Benchmark for Th2Cu (I4/mcm)

### Lattice constant c
| source | value | notes |
|---|---|---|
| measured | 5.75 Å | C16 |
| measured | 5.74 Å | - |
| measured | 5.816 Å | diffraction |
| r²SCAN | 5.71 Å | calculated |

### Band gap
| source | value | notes |
|---|---|---|
| measured | 0 eV | a metal, no gap |
| GGA-PBE | 0.00 eV | calculated |
| rev-vdW-DF2 | 0.00 eV | calculated |
| r2SCAN+rVV10 | 0.00 eV | calculated |
| r²SCAN | 0.00 eV | calculated |
| BLYP | 0.00 eV | calculated |
| GGA-PBEsol | 0.00 eV | calculated |
| r2SCAN+D3(BJ) | 0.00 eV | calculated |
| r2SCAN+SOC | 0.00 eV | calculated |
| LDA | 0.00 eV | calculated |